Computed values

- Hf2Sn3S4Se6 (P3m1, trigonal), under biaxial strain of +1.5% in the (0001) plane: rev-vdW-DF2 effective mass of electrons 0.58 m0
- CoB2O4 (C2/c, monoclinic), magnetic configuration: parallel: HSE06 maximum local spin moment 2.720 μ_B
- MoP2 (Cmc21, orthorhombic), uniaxial strain ε = +1.5% along [100]: vdW-DF-cx electronic DOS in a window of about ±0.2 eV centered on the Fermi energy 0.181 states/eV per atom
- Ta2WSiC4 (P3m1, trigonal), under biaxial strain of +2.25% in the (0001) plane: MS-PBEl electronic DOS in a window of about ±0.2 eV centered on the Fermi energy 0.498 states/eV per atom
- Mg4RhCd2Ag (R-3m, rhombohedral): SevenNet-0 (machine-learned potential) lowest optical phonon frequency at Γ (imaginary shown as negative) 39.44 cm^-1
- SrPbZn2O2S2 (P3m1, trigonal): vdW-DF3-opt2 effective mass of electrons 0.27 m0
- MgBeZn2Se4 (Ama2): HSE06 atomic volume 22 Å^3/atom
- Rb2AgLaCl6 (Fm-3m, cubic), under biaxial strain of +0.75% in the (110) plane: PBEsol computed band gap 3.2 eV
- Ni2SiO4 spinel: PBEsol+DMFT largest long-lived d-shell local moment in the paramagnetic state 1.876 μ_B, maximum equal-time d-shell moment 1.909 μ_B
- In5BSb6 (C222): PET-MAD-S 1.6 (machine-learned potential) atomic volume 31 Å^3/atom
- InGa3P2Sb2 (I-4m2, tetragonal): SCAN (remark: doubtful: it includes the strain energy of another functional's geometry) relative energy vs. Cmm2 ordering 11.93 meV atom⁻¹
- cubic perovskite KNbO3, uniaxial strain ε = -0.5% along [001]: PBEsol onset energy of strong light absorption (abs. coeff. 10/μm) 2.413 eV, 589 nm reflectivity 24.01 %, refractive index at 589 nm 2.921, Im(ñ) at 589 nm 0.024, refractive index at 193 nm 1.817; vs measured: unstrained KNbO3 (Amm2): refractive index = 2.3
- C22H32Se4 (P-1): PBEsol+D3 reciprocal of the direction-averaged inverse hole effective mass 1.613 m0
- V8Ge (I4/mmm, tetragonal): SevenNet-0 (machine-learned potential) bulk modulus 187 GPa
- Pb4Zn4S7Se (P3m1, trigonal): r2SCAN ΔH_f -0.7 eV atom⁻¹
- FePtSe4 (P21/c, monoclinic): r2SCAN (remark: doubtful) ΔH_f -0.2 eV atom⁻¹
- Sr2Pd4ZnPb3 (P-4m2, tetragonal): SevenNet-0 (machine-learned potential) lowest optical phonon frequency at Γ (imaginary shown as negative) -38.51 cm^-1
- PtV2S6 (C2/m, monoclinic), under an applied pressure of 3 GPa: HSE06+D3(BJ) computed band gap 0.0 eV
- Sc5SiTe4 (I4/m): PET-OMAD-S (machine-learned potential) elastic modulus C44 23.59 GPa, ν_VRH 0.259, longitudinal wave speed c_L in a polycrystal 4.737 km/s, transverse wave speed c_T in a polycrystalline solid 2.700 km/s, θ_D from elastic constants 312.1 K
- Ba4N2BrI (R-3m, rhombohedral): r2SCAN atomic volume 31 Å^3/atom
- ZrSeS4 (P2/m, monoclinic): r2SCAN+D3(BJ) bulk modulus 37 GPa
- C9H5N (P-1, triclinic), under an applied pressure of 1 GPa: rVV10 reciprocal of the direction-averaged inverse hole effective mass 2.564 m0
- La4RhZn3 (Pmm2, orthorhombic): PBEsol electronic DOS in a window of about ±0.2 eV centered on the Fermi energy 0.951 states/eV per atom
- Ti4CuAl (P4/mmm, tetragonal), under biaxial strain of +1.5% in the (110) plane: LDA (VWN) computed band gap 0.0 eV
- MoCoNi2Si5 (Imm2, orthorhombic), under biaxial strain of +2% in the (100) plane: r2SCAN unit-cell edge length a 3.734 Å, b lattice parameter 3.865 Å, c 17.01 Å, mass per unit volume 5.583 g cm⁻³, average nearest-neighbor distance 2.332 Å, shortest Co nearest-neighbour distance 2.291 Å
- C2H2N2O (Pnma, orthorhombic), under an applied pressure of 1 GPa: HSE06+D3 computed E_g^dir 5.383 eV
- Sn3P4 (P-43m, cubic), under an applied pressure of 2 GPa: r2SCAN atomic volume 24 Å^3/atom
- 3R-CuInO2, uniaxial strain ε = -1% along [1-100]: LDA (remark: without LO-TO splitting) maximum zone-center phonon frequency (no LO-TO splitting) 676 cm^-1; vs measured: unstrained CuInO2 (3-layer polytype, R-3m): highest zone-centre phonon = 678 cm⁻¹ (powder, Raman)
- Ga2AlP3 (Cm, monoclinic), Cm-ordered, unlike-pair fraction 44%: r2SCAN ΔH_f -0.6 eV atom⁻¹
- Ti3Au3Zn3Al2Ga (P-1, triclinic), P-1-ordered, unlike-pair fraction 44%: r2SCAN+SOC electronic DOS in a window of about ±0.4 eV centered on the Fermi energy 0.548 states/eV per atom
- Ti4N2O5 (I4cm, tetragonal): MACE-MPA-0 (machine-learned potential) bulk modulus 195 GPa
- Hg3ZrSe2Br6 (P21/c, monoclinic): HSE06 computed band gap 3.1 eV